With PET-OMat-S (machine-learned potential), we obtain for PtAs2 (C2/c) (fixed NiAs2 cell) a lowest zone-centre optic mode frequency (negative when imaginary) of 51.30 cm-1.
Calculations on VO2(B) (C2/m) (+2% biaxial strain in the (100) plane, other dimensions held) with hybrid DFT (HSE06) yield a largest local spin magnetic moment μ_spin of 0.842 Bohr magnetons.
With PET-MAD-S 1.6+D3(BJ) (machine-learned potential), we obtain for ZrSiC2 (R3m) a volume per atom of 13.3 A^3/atom.
Calculations on SnSi3 (Fmm2) (biaxially strained by +1.5% in the (010) plane) with GFN1-xTB (tight binding) yield a volume per atom of 25.8 A^3/atom.
With DFT (PBEsol), we obtain for AgPd6AuSn4 (C2/m) a shortest bond length from Ag to its first coordination sphere of 2.821 angstrom and a longest Ag bond length in the first coordination shell of 3.082 angstrom.
Calculations on Sc4InN5 (R-3m) (biaxially strained by -2% in the (0001) plane) with DFT (LDA) (remark: doubtful) yield a total energy per atom referenced to zero strain of 14.89 meV/atom.
Calculations on LiIn2 (P-3m1) with DFT (PBEsol) yield a lowest zone-centre optic mode frequency (negative when imaginary) of 39.34 cm-1.
With DFT (LDA), we obtain for cubic BaFeO3 (spin polarization neglected) a volume per atom of 11.1 A^3/atom. As measured, BaFeO3 (R3m) has a volume of 13.08 Å³/atom (293 K, diffraction).